DFT results

Al3 Au5 (space group #65) was studied in TM (remark: doubtful: it includes the strain energy of another functional's geometry), where its heat of formation equals -0.21 eV/atom.
N2 W1 Zr1 (space group #174) (-3% biaxial strain parallel to (0001), zero out-of-plane strain) was studied in r2SCAN, where its density of states within about 0.4 eV of the Fermi energy equals 0.149 states/eV per atom, its strain energy equals 50.04 meV atom⁻¹ and its avg. in-plane stress (+ = tension) equals -23.70 GPa.
Within optPBE-vdW, Ir1 Ru2 Ti3 (space group #139) (ε_biax = -1.2% in the (001) plane) is found to have a density of states within about 0.4 eV of the Fermi energy of 0.884 states/eV per atom.
Within vdW-DF3-opt1, ordered W₀.₇₅Mo₀.₂₅O₃ (space group #107) is found to have a computed energy gap of 0.39 eV.
Within HSE06+BSE, ordered Cd₀.₇₅Hg₀.₂₅S (space group #38) (ε_biax = -0.75% in the (010) plane) is found to have a median energy of optical excitations of 4.632 eV.
SmSF (space group P4/nmm) was studied in MACE-MPA-0 (machine-learned potential), where its cell volume per atom equals 17.5 Å³/atom. In the lab, it shows a volume of 17.18 Å³/atom (diffraction).
Within LDA, Y3CoAl3Si2 (space group P-62m) (+1.5% shear strain between [0001] and [1-100]) is found to have a density of states within about 0.2 eV of the Fermi energy of 0.288 states/eV per atom.
Br1 H3 Pb1 (space group #36) was studied in r2SCAN+D3(BJ), where its lowest q = 0 optical phonon frequency ν_opt (minus sign if imaginary) equals 24.19 cm^-1.